According to HSE06, the (110) surface of TaPt8 (I4/mmm) (5.9 Å film) has a calculated band gap of 0.0 eV.
At the SCAN+rVV10 level, tetragonal Hf-Ru-In compound Hf$_5$Ru$_4$In (P4/mmm) shows a calculated band gap of 0.0 eV.
At the HISS level, a tetragonal Pt-Au-Zn compound Pt$_3$AuZn$_4$(110) slab (P4/mmm) (slab thickness = 6.0 Å) shows a calculated band gap of 0.0 eV.
According to rev-vdW-DF2, a sheet of stibnite Sb$_2$S$_3$ (1 monolayer) has a calculated band gap of 1.2 eV. When bulk Sb2S3 (Pnma) is measured, the band gap is 1.78 eV (298 K, direct).
According to r2SCAN, a tetragonal Mg-Fe-Rh compound MgFe$_4$Rh$_5$(110) slab (P4/mmm) (slab thickness = 4.2 Å) has a calculated band gap of 0.0 eV.
According to HSE06, a tetragonal Hf-V-Ru compound Hf$_5$VRu$_4$(110) slab (P4/mmm) (slab thickness = 6.8 Å) has a calculated band gap of 0.0 eV.
According to PBEsol, a (100)-oriented surface of monoclinic ruthenium oxide (RuO$_2$) (C2/m) (slab thickness = 20.7 Å) has a calculated band gap of 0.0 eV. In the lab, bulk RuO2 (P42/mnm) shows a band gap of 0 eV (a metal, no gap).
According to PBEsol, tetragonal silver chloride (AgCl) (P4$_2$/mnm) has a calculated band gap of 1.1 eV. When AgCl (phase not stated) is measured, the band gap is 3.2 eV (50 K).